Simulation summary

[Tersoff (force field)] Ge3Si (space group P-4m2), +3% shear strain between [100] and [001]: lowest q = 0 optical phonon frequency ν_opt (minus sign if imaginary) = 168.0 cm⁻¹
[DFT (r2SCAN)] LaAlO3 (space group P3m1) (remark: doubtful: the cell is unstable against strain in DFT): C11 = 159.2 GPa, C12 = 134.8 GPa, C13 = 58.40 GPa, C33 = 73.83 GPa, C44 = 30.98 GPa
[PBE+D3(BJ)] diantimony tritelluride (space group C2/c): D_calc = 6.990 g cm⁻³, average distance from each atom to its closest neighbor = 2.967 Å, unit-cell parameter a = 9.841 Å, length of lattice vector b = 8.247 Å, length of lattice vector c = 7.595 Å, ∠(a, c) of the conventional cell = 105.1 deg [lab value: Sb2Te3 (rhombohedral, R-3m): density = 6.5 g/cm³]
[DFT (PBEsol)] MnCo6Pt (space group P4/mmm) (remark: doubtful): near-Fermi-level density of states (DOS, window half-width ≈ 0.2 eV) = 1.135 states/eV per atom, spin polarisation in the vicinity of the Fermi level = -54.08 %, maximum spin magnetic moment on a single atom = 2.492 μB
[SevenNet-l3i5 (machine-learned potential)] NaKH2O2 (space group Pm) (remark: without LO-TO splitting): highest-frequency Γ mode without LO–TO splitting = 3724 cm⁻¹
[MEAM (force field)] rocksalt aluminium nitride: relative energy vs. the sphalerite-type polymorph = 36.25 meV atom⁻¹
[PET-OMat-S (machine-learned potential)] KInP2S7 (space group C2), -1.5% biaxial strain parallel to (001): volume = 26.4 Å³ per atom [lab value: unstrained KInP2S7 (C2): volume = 24.74 Å³/atom (diffraction)]
[DFT (PBEsol)] Cs2PbSnBr6 (space group Fm-3m), +1.6% strain applied along the [001] axis: electron band mass = 0.15 m0
[GFN1-xTB (tight binding)] Ni4Si3Ge (space group Pm), -0.75% biaxial strain parallel to (010) (remark: doubtful: it relaxed to a cell whose proportions differ from the given one's by over 8%): E(ε) − E(0) = 0.589 meV atom⁻¹, average in-plane normal stress (+ tensile, − compressive) = -0.939 GPa
[DFT (PBE)] Rb5CuSe3 (space group P-62m), +3% biaxial strain parallel to (11-20): E(ε) − E(0) = 3.704 meV atom⁻¹, average in-plane normal stress (+ tensile, − compressive) = 0.463 GPa
[PET-OMat-S (machine-learned potential)] In2GaSb3 (space group Imm2), +3.6% strain along [100], no Poisson relaxation (remark: without LO-TO splitting): highest-frequency Γ mode without LO–TO splitting = 184 cm⁻¹
[DFT (r2SCAN)] AgSe3 (space group P4/mmm): volume = 23.1 Å³ per atom
[DFT (PBEsol)] LaB12Pb (space group P4/mmm), -2% biaxial strain in the (001) plane: volume = 9.9 Å³ per atom
[DFT (LDA)] CrGa4 (space group C2/m), -1% biaxial strain parallel to (001): magnetization M = 0.00 μB/atom
[DFT (r2SCAN)] Ta2NbCo9 (space group P-3m1), P = 5 GPa: computed band gap Eg = 0.00 eV
[PET-OMat-S (machine-learned potential)] cubic barium difluoride, +1.6% strain applied along the [111] axis: E(ε) − E(0) = 1.020 meV atom⁻¹, applied uniaxial stress (σ > 0 for tension) = 0.986 GPa
[PET-MAD-S 1.6 (machine-learned potential)] akimotoite (magnesium metasilicate): bulk modulus B = 201 GPa [lab value: bulk modulus = 219 GPa (single crystal, high-pressure single-crystal X-ray diffraction)]
[DFT (PBEsol)] CaPd2As2 (space group I4/mmm), +3% biaxial strain in the (001) plane: lowest q = 0 optical phonon frequency ν_opt (minus sign if imaginary) = -30.12 cm⁻¹
[rev-vdW-DF2] rhenium ditelluride (space group R3m): unit-cell parameter a = 3.699 Å, length of lattice vector c = 19.75 Å, D_calc = 9.397 g cm⁻³, average distance from each atom to its closest neighbor = 2.702 Å, shortest bond length from Re to its first coordination sphere = 2.702 Å, distance from Re to its farthest first-shell neighbor = 2.703 Å [lab value: ReTe2 (orthorhombic, Pbca): density = 9.712 g/cm³ (calculated from lattice constants)]
[MACE-MPA-0 (machine-learned potential)] In2GaAlS6 (space group R3): formation energy from the elements = -0.61 eV per atom
[DFT (PBE)] CaMn2As2 (space group P-3m1), +2% biaxial strain parallel to (0001): volume = 21.5 Å³ per atom
[PBE+D3] Cd4SSe2Te (space group P3m1), +2% biaxial strain in (0001), no Poisson relaxation (remark: doubtful: the gap is so narrow that the bands may be crossed or inverted): computed band gap Eg = 0.12 eV
[DFT (PBEsol)] kyanite (Al2SiO5), P = 4.5 GPa: volume = 9.0 Å³ per atom [lab value: Al2SiO5 (P-1) at ambient pressure: volume = 9.17 Å³/atom (diffraction)]
[WC] CrNiSe2 (space group P-3m1), +1.6% strain applied along the [1-100] axis: computed band gap Eg = 0.00 eV
[DFT (PBEsol)] TaNbP2 (space group Pmm2), +1% strain along [100], no Poisson relaxation: near-Fermi-level density of states (DOS, window half-width ≈ 0.2 eV) = 0.184 states/eV per atom, E(ε) − E(0) = 1.249 meV atom⁻¹, applied uniaxial stress (σ > 0 for tension) = 2.900 GPa
[PBE+D3(BJ)] TiSnS4 (space group P3m1), -2.25% strain applied along the [11-20] axis (remark: doubtful: the gap is so narrow that the bands may be inverted): electron band mass = 0.68 m0
[PBE+D3(BJ)] Al5P3As2 (space group R3m), +4.5% biaxial strain in (0001), no Poisson relaxation: computed minimum direct energy gap = 1.664 eV
[DFT (PBE)] CoAu2In3 (space group P3m1): magnetization M = 0.24 μB/atom
[DFT (PBEsol)] pyrite-type magnesium ditelluride, +3% biaxial strain in (111), no Poisson relaxation (remark: doubtful): electron band mass = 0.51 m0
[SCAN] MoRu2Ir2Al4 (space group P3m1): computed band gap Eg = 0.00 eV
[WC] V4AlTe8 (space group F-43m) (remark: doubtful: it includes the strain energy of another functional's geometry): formation energy from the elements = -0.34 eV per atom
[EAM (force field)] TiCu (space group P-6m2) (remark: doubtful: it relaxed to a cell whose proportions differ from the given one's by over 8%): bulk modulus B = 97 GPa